Calculated properties

optB88-vdW gives Ti3Pb [P63/mmc] (remark: without LO-TO splitting) a highest optical phonon frequency at Γ of 244 cm⁻¹. DFT-PBEsol predicts that Ti3MoN2 [Imm2, #44] has a cell volume per atom of 12.2 Å^3/atom. DFT (LDA) predicts that MgHfRuPt [F-43m] has a DOS near E_F (about ±0.2 eV) of 0.149 states/eV per atom. DFT-r2SCAN predicts that CaScCu2Pb2 [P-3m1] (remark: doubtful) has a min. optical phonon freq. at Γ (imag. as negative) of 59.99 cm⁻¹. DFT-PBEsol gives HfTa2Nb3N6 [P-6m2] a min. optical phonon freq. at Γ (imag. as negative) of 71.52 cm⁻¹, a phonon-limited basal-plane resistivity at 300 K of 20.66 μΩ-cm, an electron-phonon coupling constant λ of 0.203 and a mean free path of electrons at 300 K of 11.90 nm. DFT-r2SCAN predicts that Ta2Mo4CrWN4 [I4mm, #107] has a DOS near E_F (about ±0.4 eV) of 0.323 states/eV per atom, a spin polarization near the Fermi level of 21.25 %, a frequency of the highest optical mode at Γ in the computed cell of 603.4 cm⁻¹ and a largest local magnetic moment (spin contribution) of 2.756 Bohr magnetons. optB88-vdW gives Pt4AgTi3Cu2 [Pmmm, #47] a DOS near E_F (about ±0.4 eV) of 0.673 states/eV per atom. mBEEF predicts that stannite-type CZTS has a calculated bandgap of 0.39 eV. GFN1-xTB (tight binding) gives In2AlP2As [I-4m2, #119] (-0.8% biaxial strain in the (001) plane) a min. optical phonon freq. at Γ (imag. as negative) of 30.62 cm⁻¹. DFT-r2SCAN predicts that vanadium phosphide [Cmcm, #63] has a cell volume per atom of 12.6 Å^3/atom. In experiments on VP (P63/mmc), the volume is 13.62 Å³/atom (diffraction). DFT-PBEsol predicts that FeCo2Sb [I4/mmm] has a DOS near E_F (about ±0.2 eV) of 1.010 states/eV per atom, a ⟨v_F⟩ of 2.629 10⁵ m/s, a spin polarization near the Fermi level of -48.17 % and a largest local magnetic moment (spin contribution) of 2.712 Bohr magnetons. DFT-r2SCAN predicts that Ta2V2GeSi [P4mm, #99] has a min. optical phonon freq. at Γ (imag. as negative) of 91.53 cm⁻¹.